Formula; Symmetry; Functional; Remark; Highest phonon wavenumber at q = 0 (without LO–TO splitting) [cm-1]; expt.
tetragonal Na3SbS4; P-421c; vdW-DF3-opt2; without LO-TO splitting; 373; -
CsCl-type ClTl; -; r²SCANh; without LO-TO splitting; 45; zone-centre TO phonon = 63 cm⁻¹ (infrared reflectivity oscillator fit)
Si; -; DFT-LDA; without LO-TO splitting; 514; highest zone-centre phonon = 520 cm⁻¹ (Raman scattering)
Na2Ti3O7; P21/m; r²SCAN+rVV10; without LO-TO splitting; 917; -
covellite CuS; P63/mmc; r²SCAN+D4; without LO-TO splitting; 458; CuS (hexagonal covellite, P63/mmc): highest zone-centre phonon = 471 cm⁻¹ (film, Raman spectroscopy)
tetragonal BiClO; -; DFT (PBEsol); without LO-TO splitting; 471; -
LiNiPO4; Pnma; PET-OMat, harmonic, on a structure that the potential relaxed and DFT didn't; without LO-TO splitting; 1095; -
zinc-blende AlP; -; vdW-DF-cx; without LO-TO splitting; 434; zone-centre TO phonon = 54.5 meV, or 440 cm⁻¹ (zincblende)